DFT results

MgDyCsCl6 (space group P312) / HSE06 (remark: 4f levels left out) / calculated Eg: 6.8 eV
ScTlS2 (space group P63/mmc) / HSE06 / calculated Eg: 1.4 eV; vs measured: band gap = 1.51 eV (optical)
CsEuB3H12 (space group P21212) / r2SCAN / calculated Eg: 1.4 eV
K7(P6O18)(NO3)·H2O (space group P1) / HSE06 / calculated Eg: 5.8 eV
La3Cr2C6 (space group P63/m) / r2SCAN / calculated Eg: 0.1 eV
Li3MnPtO6 (space group C2) / HSE06 / calculated Eg: 0.7 eV
AgLaSrS3 (space group Pnma) / r2SCAN / calculated Eg: 2.0 eV
AgCuSr2Sb2 (space group P-6m2) / HSE06 / calculated Eg: 0.4 eV
C7H12N2O2 (space group P-1) / HSE06 / calculated Eg: 6.1 eV
NaMnS2O8 (space group C2/m) / HSE06 / calculated Eg: 2.8 eV
CsBrF2 (space group Pnma) / r2SCAN / calculated Eg: 3.9 eV
CuTlAsBr6 (space group C2) / HSE06 / calculated Eg: 1.5 eV
Al2MgTe2Se2 (space group P1) / HSE06 / calculated Eg: 3.1 eV
RuCuSrO6 (space group C2) / HSE06 / calculated Eg: 1.1 eV
Bi8Te9 (space group R-3m) / HSE06 / calculated Eg: 0.0 eV
IrY3C4 (space group Immm) / r2SCAN / calculated Eg: 0.0 eV
TiBaOF4 (space group Pbcm) / GW (G0W0 from r²SCAN) / calculated Eg: 6.2 eV
PdCu2Te4 (space group Imma) / HSE06 / calculated Eg: 0.0 eV
SnMgCuS4 (space group Imma) / HSE06 / calculated Eg: 0.1 eV
Cu2SiTe4 (space group P-42m) / r²SCAN+rVV10 / calculated Eg: 0.0 eV
Pt2Ti3Si3 (space group Cmcm) / HSE06 / calculated Eg: 0.0 eV
GaSO5H (space group C2/c) / HSE06 / calculated Eg: 6.2 eV
Bi6Ba6O17 (space group Immm) / HSE06 / calculated Eg: 0.0 eV
Li2CrO4·2H2O (space group P212121) / HSE06 / calculated Eg: 4.5 eV
FeCrV4O12 (space group C2) / HSE06 / calculated Eg: 2.4 eV
In2Pd3Sb2 (space group P21/c) / HSE06 / calculated Eg: 0.0 eV
ReNaO2F4 (space group P-421m) / HSE06 / calculated Eg: 5.0 eV
SnY2F8 (space group C2/m) / HSE06 / calculated Eg: 6.1 eV
CoBaO2Cl (space group Cmcm) / HSE06 / calculated Eg: 3.7 eV
PtRu2Y5 (space group I4/mcm) / r2SCAN / calculated Eg: 0.0 eV
V3CrNa3S8 (space group R3m) / HSE06 / calculated Eg: 0.9 eV
Ga4Ir5Sr2 (space group Fmmm) / r2SCAN / calculated Eg: 0.0 eV